Q: What does PET-OMat-S (machine-learned potential) give for monoclinic hafnium(IV) nitride (Hf₃N₄) (C2/m) (-2.25% biaxial strain in the (001) plane)?
A: The mean atomic volume is 12.8 Å3/atom.
Measurements on unstrained Hf3N4 (I-43d) find a volume of 10.75 Å³/atom (diffraction).

Q: What does GGA-PBEsol give for orthorhombic Cu₂GeSeTe₂ (Cmc2₁)?
A: The mean atomic volume is 24.5 Å3/atom.

Q: What does PET-MAD-S 1.6 (machine-learned potential) give for triclinic Cs₂Ta₂TeSSe₄ (P1)?
A: The mean atomic volume is 31.6 Å3/atom.

Q: What does HISS give for hexagonal gadolinia (P3̄m1) (-2.4% biaxial strain in the (10-10) plane)?
A: The mean atomic volume is 13.9 Å3/atom.
Measurements on unstrained Gd2O3 (Ia-3) find a volume of 15.70 Å³/atom (diffraction).

Q: What does GGA-PBEsol give for MgHgTeSe (Cm)?
A: The mean atomic volume is 30.4 Å3/atom.

Q: What does HSE give for rhombohedral Ga₇P₅Sb₂ (R3m)?
A: The mean atomic volume is 22.7 Å3/atom.

Q: What does GGA-PBEsol give for tetragonal In₂PBi (I4̄2d)?
A: The mean atomic volume is 30.9 Å3/atom.

Task: estimate the BLYP result for LaRhSi (P4/nmm).
Answer: mean atomic volume 22.9 Å3/atom